Simulation summary

RbBaSb in P63/mmc by HSE -> volume 41.8 Å³ per atom
ZnLi3 in Pm-3m by DFT-LDA -> volume 15.1 Å³ per atom
IGZO in R3m, -1.5% uniaxial strain along [11-20] by LC-ωPBE -> volume 11.4 Å³ per atom
CaY2Pt3 in P4/mmm by r²SCAN -> volume 21.2 Å³ per atom
Zr4AsN2S in P-6m2 by revTPSS -> volume 15.3 Å³ per atom
AgHg2GaS4 in I-42m by r2SCAN+D3(BJ)+SOC -> volume 23.2 Å³ per atom
Sr4Rh4PbSi3 in I4mm by r²SCAN -> volume 25.6 Å³ per atom
SrCu2O2 in I41/amd, -0.8% uniaxial strain along [110] by r2SCAN+D4 -> volume 14.4 Å³ per atom
Zr4Si4Se3S in I4mm by SCAN+rVV10 -> volume 18.3 Å³ per atom
RbScS2 in P63/mmc by r²SCAN -> volume 24.4 Å³ per atom; vs experimental value: RbScS2 (R-3m): volume = 23.98 Å³/atom (293 K, diffraction)
Mg5ZrPd3Zn3 in Imm2 by HSE -> volume 17.2 Å³ per atom
In3BNP3 in Cm by r²SCAN -> volume 19.5 Å³ per atom